* LaPd2SbAs in P4/nmm: r2SCAN+SOC (remark: doubtful: it includes the strain energy of another functional's geometry) formation energy per atom -1.02 eV per atom
* VPt4 in I4/m: MS-B86bl mean density of states in a window of roughly ±0.4 eV centred on E_F 1.118 states/eV per atom
* TiNb2 in Cmcm: r2SCAN+SOC mean density of states in a window of roughly ±0.4 eV centred on E_F 1.411 states/eV per atom
* Ba2Sr2Hg3Ga in Pmm2, m/n superlattice, m = 1, n = 1: HSE06 formation energy per atom -0.46 eV per atom
* Mn2Co4AlGe in P4/nmm, m/n superlattice, m = 2, n = 2: PBEsol+DMFT maximum long-time d-shell magnetic moment in the paramagnetic phase 3.333 μ_B, max. d-shell μ_inst 3.528 μ_B
* CaSn2Se3 in P-3m1: mBJ electron band mass 0.24 m_e
* HfTiCo2B6 in Amm2, m/n superlattice, m = 1, n = 1: PBEsol volume 8.5 Å³/atom
* NaYbSe2 in P6_3/mmc: HSE06 volume 25.1 Å³/atom [observed: NaYbSe2 (R-3m): volume 24.67 Å³/atom (298 K, diffraction)]
* CsAgCdSe2 in I-4m2: LDA (remark: doubtful: it includes the strain energy of another functional's geometry) formation energy per atom -0.65 eV per atom
* CV2 in P-3m1: HSE06 (remark: doubtful: the average over energy may be far from the value at the Fermi level itself, and can even change the other way) mean density of states in a window of roughly ±0.4 eV centred on E_F 0.350 states/eV per atom
* tetragonal BaTiO3 in P4mm: mBEEF median energy of optical transitions 7.052 eV
* D03-ordered Fe3Al: WC magnetic moment 1.43 μB per atom [observed: saturation moment per atom 1.3 μB]
* AgGaSe2 in P-4m2: LDA incompressibility 67 GPa [observed: AgGaSe2 (chalcopyrite, I-42d): bulk modulus 54.8 GPa]
* Cs2NiRhS4 in P2/c, m/n superlattice, m = 2, n = 2: HSE06 volume 22.2 Å³/atom
* GaPO4 in I-4: HSE06 formation energy per atom -2.31 eV per atom [observed: GaPO4 (trigonal, P3121): formation enthalpy -1413 kJ/mol, or -2.441 eV/atom]
* Ba2Sr2SeSTe2 in Pmm2, m/n superlattice, m = 1, n = 1: LDA m_h* (harmonic average over directions) 0.411 m_e